Calculated properties

[r2SCAN+U] Fe2O3 (Pbca): average volume per atom = 10.0 Å^3/atom [experiment: Fe2O3 (R-3c): volume 10.06 Å³/atom (diffraction)]
[r2SCAN+U] tetragonal Cs2AgNiF6 (I4/mmm): average volume per atom = 16.4 Å^3/atom
[r2SCAN meta-GGA] SrSm2BeO5 (I4/mcm): average volume per atom = 12.4 Å^3/atom
[optB86b-vdW] rhombohedral Tl3SbSe3 (R3m): average volume per atom = 30.6 Å^3/atom
[r2SCAN meta-GGA] tetragonal Sr2MnGe2O6N (P-42_1m): average volume per atom = 15.1 Å^3/atom
[DFT (PBE)] monoclinic LiBaAlSb2 (P2/m): average volume per atom = 30.4 Å^3/atom
[HSE06 hybrid DFT] orthorhombic CsAuTe (Pmma): average volume per atom = 42.5 Å^3/atom [experiment: volume 39.55 Å³/atom (diffraction)]
[r2SCAN meta-GGA] orthorhombic RbLi2YF6 (Pmn2_1): average volume per atom = 12.3 Å^3/atom
[r2SCAN+rVV10] monoclinic KCo2O4 (P2_1/m): average volume per atom = 12.0 Å^3/atom
[r2SCAN meta-GGA] hexagonal molybdenum mononitride (P-6m2), non-spin-polarized: average volume per atom = 10.0 Å^3/atom [experiment: MoN (P63mc): volume 10.01 Å³/atom (diffraction)]
[r2SCAN meta-GGA] Hg2NiWO6 (P1): average volume per atom = 14.9 Å^3/atom
[r2SCAN+rVV10] orthorhombic K2Na2PdH4 (Cmcm): average volume per atom = 17.5 Å^3/atom